DFT results

Crystal, Space group, Case, lab value, Functional, Volume [Å³/atom]
Cd2GeSiAs4, "P1, #1", -, -, PET-OMat-S (machine-learned potential), 26.1
Fe4CoMn3B4, "Amm2, #38", -, -, DFT-r2SCAN, 9.4
MgCo2AsP, "Fmm2, #42", I4mm ordering, -, DFT-r2SCAN, 13.6
LaScAl2O6, "P4/mmm, #123", -, -, r2SCAN+rVV10, 10.1
Mg2Al2FeS6, "C2/m, #12", -, -, DFT-r2SCAN, 17.5
Fe4IrNiSi2, "P-4m2, #115", -, -, DFT-PBEsol, 11.3
Li2HgSiSe3Te, "Cm, #8", -, -, DFT-r2SCAN, 25.7
Si6CSn4Ge, "P1, #1", ε_biax = -0.5% in the (010) plane, -, DFT (LDA), 21.3
CsHSe, "P21/m, #11", -, -, PBEsol+D4, 31.2
Mn2Ir, C2/m, at 3 GPa, -, MACE-MPA-0 (machine-learned potential), 12.1
LuVO3, Pnma, at 15 GPa, -, PET-OMat-S (machine-learned potential), 10.5
Zr3O, "P6322, #182", ε_biax = +1% in the (0001) plane, unstrained Zr3O (R-3c): volume 17.83 Å³/atom (diffraction), DFT-r2SCAN, 18.2